Calculated properties

BaAgVTe3 [P21/m] by WC → net spin moment 0.3 μ_B/atom
KTlO2 [R-3m], H substituting for O, 1 in 26 by r²SCAN → a 3.467 Å, unit-cell edge length c 18.29 Å, doped-site bond distance d_avg, averaged over the 3 nearest neighbours 2.376 Å, ΔV_atom/V_atom 0.990 %
Ga2Al3N5 [R3m], aluminum-site germanium (GeAl) (site 1 of 3), 1 in 21 by mTASK → calculated maximum gap around the Fermi energy 3.878 eV, calculated occupied-unoccupied gap 0.000 eV [experiment: Ga2Al3N5 (alloy, P63mc): band gap = 5.0 eV (film, 10 K, band-edge photoluminescence peak)]
CuSiO3 (copper metasilicate) [Pmma], copper-site chromium (CrCu), 1 in 6 by r²SCAN (remark: not the ground state; doubtful: it includes the strain energy of another functional's geometry) → energy of substitution -2.0 eV
Ca2Pb3As3O12Cl [P63/m] by PBEsol → enthalpy of formation -1.8 eV/atom
BeCN2 [I-4m2] by PBEsol → mean atomic volume 9 Å^3/atom
Hf3Pd3BiSb2 [P-62m] by PBEsol → electronic density of states near the Fermi level (within about 0.4 eV) 0.600 states/eV per atom
MgYScAl [F-43m] by r²SCAN → a 7.148 Å, volumetric mass density 3.367 g cm⁻³, average nearest-neighbor distance 3.095 Å, shortest interatomic distance d_min 3.095 Å